Calculated properties

PBEsol+D3(BJ) gives zinc-blende MgSe [F-43m] a cell volume per atom of 25.9 Å^3/atom. When unstrained BaYMn2O5 (P4/nmm) is measured, the volume is 13.08 Å³/atom (diffraction). DFT-PBEsol gives BaYMn2O5 [P4/mmm, #123] (-2.4% uniaxial deformation along [001]) (remark: not the ground state) a cell volume per atom of 12.0 Å^3/atom. DFT-PBEsol predicts that PbSnSe2 [R-3m] has a cell volume per atom of 27.2 Å^3/atom. MACE-MPA-0 (machine-learned potential) predicts that VSi2C2Sn [P3m1, #156] has a cell volume per atom of 14.8 Å^3/atom. PBE+D4 predicts that Ga2PN [P-4m2, #115] (pressure: 2 GPa) has a cell volume per atom of 15.3 Å^3/atom. DFT (r2SCAN) predicts that In2AlSb2As [P3m1, #156] has a cell volume per atom of 31.0 Å^3/atom. DFT (r2SCAN) gives AlInSiGeO7 [P1, #1] a cell volume per atom of 11.1 Å^3/atom. r²SCAN+D3(BJ) gives MoSiC2 [P63mc, #186] a cell volume per atom of 11.5 Å^3/atom. In the lab, PbSnO3 (Fd-3m) shows a volume of 15.39 Å³/atom (diffraction). DFT-PBE predicts that lead metastannate [P4mm, #99] has a cell volume per atom of 14.6 Å^3/atom. GFN1-xTB (tight binding) predicts that InGa5P3As3 [Pm, #6] has a cell volume per atom of 23.4 Å^3/atom. Experimentally, unstrained PbTiO3 (P4mm) has a volume of 12.62 Å³/atom (298 K, diffraction). r²SCAN+rVV10 predicts that tetragonal lead titanate [P4mm, #99] (ε_biax = +2.4% in the (001) plane) has a cell volume per atom of 12.6 Å^3/atom. Measurements on unstrained Ca2Ge (P63mc) find a volume of 31.39 Å³/atom (diffraction). DFT (r2SCAN) predicts that Ca2Ge [Pnma] (-0.5% biaxial strain in the (001) plane) has a cell volume per atom of 27.7 Å^3/atom. CHGNet 0.3.0+D3(BJ) (machine-learned potential) predicts that In8HfSiO16 [P-1, #2] (pressure: 6 GPa) has a cell volume per atom of 12.8 Å^3/atom. DFT-PBE gives Ba4AlFeNb2O12 [Amm2] (+3% uniaxial strain along [010]) a cell volume per atom of 13.7 Å^3/atom. DFT (LDA) gives Cs2CaCl4 [I4/mmm, #139] a cell volume per atom of 32.4 Å^3/atom. rev-vdW-DF2 gives SnGeBi2Se5 [R3m, #160] a cell volume per atom of 27.8 Å^3/atom. As measured, unstrained AgCrO2 (R-3m) has a volume of 11.90 Å³/atom (diffraction). SevenNet-l3i5 (machine-learned potential) predicts that silver chromite [C2/m, #12] (ε_biax = -0.75% in the (010) plane) has a cell volume per atom of 12.6 Å^3/atom. DFT-PBE gives InGa2Al5N8 [P-42m, #111] a cell volume per atom of 11.5 Å^3/atom. GFN1-xTB (tight binding) predicts that SnSi4 [R-3m] (-2.4% biaxial strain in the (10-10) plane) has a cell volume per atom of 23.0 Å^3/atom. Measurements on unstrained Na4SnO4 (P-1) find a volume of 15.05 Å³/atom (293 K, diffraction). DFT-PBEsol predicts that sodium orthostannate [P-1, #2] (-4.5% uniaxial deformation along [001]) has a cell volume per atom of 14.7 Å^3/atom. Measurements on NaInW2O8 (P2/c) find a volume of 12.27 Å³/atom (diffraction). MACE-MPA-0 (machine-learned potential) gives NaInW2O8 [P2/c] (P2/c order with 100% unlike pairs) a cell volume per atom of 12.8 Å^3/atom. DFT (r2SCAN) predicts that Al4C2Ge [R3m] has a cell volume per atom of 14.3 Å^3/atom. PET-OMAD-S (machine-learned potential) predicts that ordered NbAs0.5P0.5 [Imm2, #44] has a cell volume per atom of 16.4 Å^3/atom. MACE-MPA-0 (machine-learned potential) predicts that ordered Ge0.25Sn0.75O [P4mm, #99] (pressure: 3 GPa) has a cell volume per atom of 17.3 Å^3/atom.